r²SCAN run on Cs2W3O9(TeO3) (space group P63) finished: a = 7.337 Å, unit-cell parameter c = 12.553 Å [measured: a = 7.328, c = 12.408 Å (296 K, diffraction)]
mTASK run on Cs2AgVS4 (space group Fddd), on the r2SCAN+rVV10 structure finished: computed E_g = 1.98 eV
rev-vdW-DF2 run on Ca4GdO(BO3)3 (space group Cm) finished: c33 = 160 GPa, c44 = 27.5 GPa, c66 = 50.6 GPa
G0W0 from r²SCAN run on natrotantite (Na2Ta4O11), on the r2SCAN structure finished: computed E_g = 5.41 eV [measured: band gap 4.1 eV (powder, UV-vis diffuse reflectance)]